DFT results

Compound	Space group	System	Method	Remark	Result	lab value
BiSbTe₃	-	neutral Bi-on-Sb antisite defect in a sheet, calculated in a cell of 20 atoms	DFT-r2SCAN	-	theoretical widest gap near the Fermi level 1.100 eV; theoretical gap between filled and empty levels 1.100 eV	-
RbLiO	Pnma, No. 62	-	DFT-PBEsol	-	theoretical widest gap near the Fermi level 2.455 eV; theoretical gap between filled and empty levels 2.455 eV	-
In2GaN3	P-4m2	neutral In vacancy (site 2 of 3), 48-atom cell	r2SCANh	-	theoretical widest gap near the Fermi level 0.690 eV; theoretical gap between filled and empty levels 0.690 eV; net spin moment of the cell 3 μB; largest spin moment on one atom 0.750 μB	-
Ba₄AgAuO₆	Cmcm, No. 63	P on the O site (site 3 of 3), 1/12 substitution	DFT-PBEsol	doubtful	theoretical widest gap near the Fermi level 0.713 eV	-
CsCaN₃O₆	R3, No. 146	Rb on the Cs site, 1/4 substitution	vdW-DF-cx	-	theoretical widest gap near the Fermi level 2.749 eV; theoretical gap between filled and empty levels 2.749 eV	-
triclinic BiTaO₄	-	-	DFT-HSE06	-	theoretical widest gap near the Fermi level 4.250 eV; theoretical gap between filled and empty levels 4.250 eV	band gap 2.77 eV (powder, UV-visible diffuse reflectance)
Rb2H2SeO2Cl4	Cmc21	N substituting for O (3-fold site), 1 in 8	DFT-r2SCAN	doubtful: the cell's symmetry or starting geometry may have kept it from a lower structure	theoretical widest gap near the Fermi level 2.878 eV; theoretical gap between filled and empty levels 0.155 eV	-
YBiO₃	R3c, No. 161	-	DFT-r2SCAN	-	theoretical widest gap near the Fermi level 3.551 eV; theoretical gap between filled and empty levels 3.551 eV	YBiO3 (defective fluorite-type cubic, Fm-3m): smallest direct gap 3.6 eV (film, spectroscopic ellipsometry and optical transmission)